Computed values

At the DFT-PBEsol level, Sr2CsAsI2 [P-6m2] shows a conduction-band effective mass of 0.26 m0.
According to DFT-PBE, TiO2 [P4_2/nmc] (on the lattice of ZrO2) has a conduction-band effective mass of 0.73 m0. When unstrained TiO2 (anatase, I41/amd) is measured, the electron mass is 1 m_e (smallest effective mass, slightly oxygen-deficient).
According to DFT-r2SCAN, chalcopyrite CuInSe2 [I-42d] has a volume of 24.6 Å³ per atom. In experiments on CuInSe2 (I-42d), the volume is 24.24 Å³/atom (diffraction).
At the DFT-PBEsol level, InGa4AlP6 [Cm] (+1.5% biaxial strain in the (100) plane, other dimensions held) shows an average nearest-neighbour interatomic distance of 2.385 Å, a smallest first-neighbour distance of gallium of 2.343 Å and a largest Ga–ligand distance in the first coordination shell of 2.412 Å.